Ca6PtAg (space group Amm2), [010] axis strained uniaxially by +2.25% by r2SCAN+SOC => volume 32.5 Å³/atom
LuSbI6 (space group C2), (001) in-plane biaxial strain of +1% by optB88-vdW => volume 43.5 Å³/atom
Be3SnS2Te2 (space group P3m1), external pressure of 6 GPa by HSE06 => volume 18.7 Å³/atom
ScAs3Se6 (space group R3m) by r2SCAN+D3(BJ) => volume 23.1 Å³/atom
HfFeNiSi2 (space group I-4m2), -2.4% uniaxial strain along [001] by PET-OMat-S (machine-learned potential) => volume 13.4 Å³/atom
AZTS (Ag2ZnSnS4) (space group I-42m), (110) in-plane biaxial strain of -1% by r²SCAN => volume 22.7 Å³/atom
LiHfIrSn (space group F-43m) by PET-OMAD-S (machine-learned potential) => volume 16.4 Å³/atom
Zn3CdO2S2 (space group C2), +3% biaxial strain in the (001) plane by HSE06 => volume 16.9 Å³/atom
Ga3BN3As (space group P3m1) by r2SCAN+SOC => volume 12.9 Å³/atom
Ba5PbSr2Ta4O18 (space group P-6) by HSE06 => volume 16.4 Å³/atom
tantalum(IV) sulfide (TaS2) (space group R-3m) by HSE06+D3(BJ) => volume 18.4 Å³/atom [experimental value: TaS2 (Fmm2): volume = 35.06 Å³/atom (diffraction)]
Ca2AgAl7 (space group P4mm) by HSE06 => volume 20.7 Å³/atom
W4Ru (space group I4/m) by r²SCAN => volume 15.5 Å³/atom
Ti2RuCu (space group Fm-3m) by r²SCAN => volume 14.4 Å³/atom
NbPd2Al (space group P4/mmm) by HSE06 => volume 15.0 Å³/atom
ZrNi2Si2 (space group I4/mmm), (001) in-plane biaxial strain of +2.4% by r2SCAN+SOC => volume 13.9 Å³/atom [experimental value: unstrained ZrNi2Si2 (I4/mmm): volume = 13.61 Å³/atom (diffraction)]